DFT results

| Compound | Symmetry | Case | expt. | Theory | Remark | top zone-centre optical mode [1/cm] |
|---|---|---|---|---|---|---|
| O3-NaRhO2 | R-3m | -3% biaxial strain in the (0001) plane | - | GGA-PBEsol | without LO-TO splitting | 537 |
| TiAlCu2 | P4mm | - | - | MACE-MPA-0 (machine-learned potential) | without LO-TO splitting | 293 |
| AuCuAl2 | P2/m | - | - | DFT-LDA | without LO-TO splitting | 379 |
| 3C-SiC | F-43m | - | highest zone-centre phonon 797.5 cm⁻¹ (3C (zinc blende), 292 K, FTIR reflectance) | GGA-PBEsol | without LO-TO splitting | 788 |
| CuAl5 | P2/m | - | - | MACE-MPA-0 (machine-learned potential) | without LO-TO splitting | 300 |
| GaAl2P3 | P3m1 | - | - | PET-OMAD-S (machine-learned potential) | without LO-TO splitting | 433 |
| rutile tin dioxide | P42/mnm | started as rutile | highest zone-centre phonon 779.2 cm⁻¹ (rutile, powder, Raman) | GGA-PBEsol | without LO-TO splitting | 733 |
| omega-phase titanium | - | at 6 GPa | - | GGA-PBEsol | without LO-TO splitting | 234 |